First-principles data

CHGNet 0.3.0 (machine-learned potential) predicts that scheelite-type PbWO4 (I41/a) (at 6 GPa) has a V/N of 14 Å^3/atom. Experimentally, PbWO4 (I41/a) at ambient pressure has a volume of 14.87 Å³/atom (1 K, diffraction).
PBEsol predicts that tetragonal BaO$_2$ (I4/mmm) (remark: without LO-TO splitting) has a highest optical phonon frequency at Γ of 919 cm⁻¹. When BaO2 (I4/mmm) is measured, the highest zone-centre phonon is 843 cm⁻¹ (powder, Raman).
PBEsol gives Sn6SSe3Te2 (C2/m) (+1.2% biaxial strain in the (001) plane) a V/N of 28 Å^3/atom.
rev-vdW-DF2 predicts that B$_2$Ga$_2$N$_3$P (Pmm2) has a calculated minimum vertical band gap of 1.511 eV.
WC gives AlInN$_2$ (P4/nmm) (remark: doubtful: it includes the strain energy of another functional's geometry) an E$_f$ of -0.4 eV/atom.
PET-OMat-S (machine-learned potential) gives Au$_2$CsRb (P4/mmm) a c$_{44}$ of 6.61 GPa.
rSCAN gives MoN (F$\bar{4}$3m) (remark: doubtful: it includes the strain energy of another functional's geometry) an E$_f$ of -0.2 eV/atom. In the lab, MoN (phase not stated) shows a formation enthalpy of -70 kJ/mol.
PBEsol gives AsBa$_2$NbO$_6$ (P4/mmm) an electronic density of states near the Fermi level (within about 0.2 eV) of 0.062 states/eV per atom.
PBE gives Ga$_2$O$_6$Zn$_3$ (R3m) (under +4.5% shear between [11$\bar{2}$0] and [1$\bar{1}$00]) an electron effective mass m* of 0.17 m_0.
r2SCAN predicts that hexagonal K$_3$Sb (under 1 GPa) has an electron effective mass m* of 0.18 m_0.
PBE predicts that paraelectric LiNbO$_3$ (R$\bar{3}$c) (remark: doubtful: it includes the strain energy of another functional's geometry) has an E$_f$ of -2.5 eV/atom. In experiments on LiNbO3 (rhombohedral, R3c), the formation enthalpy is -1342 kJ/mol (powder, 298 K, oxide melt solution calorimetry with thermochemical cycle).
HSEsol gives GaP a calculated bandgap energy of 2.2 eV. In experiments on it, the band gap is 2.27 eV (zincblende, 300 K).
PBE gives GeSn (C2/m) a total DOS at the Fermi energy of 0.506 states/eV per atom, a shear modulus (VRH average) of 22.11 GPa and an E$_{Hill}$ of 58.56 GPa.
PBE predicts that Co4GeSn (P-6m2) has an electronic density of states near the Fermi level (within about 0.2 eV) of 1.299 states/eV per atom, an electron spin polarization in an energy window around E$_F$ of -44.67 % and a highest spin magnetic moment among all atomic sites of 0.756 μ_B.
PET-OMat-S (machine-learned potential) predicts that Ge$_6$PbSi$_5$ (P3m1) has an E$_f$ of 0.1 eV/atom.
PBEsol predicts that SnSiO4 (P21) (+1% biaxial strain in the (010) plane) has a d$_{max}$ from Sn to its first coordination shell of 2.174 Å and a lattice strain perpendicular to the (010) planes of -0.246 %.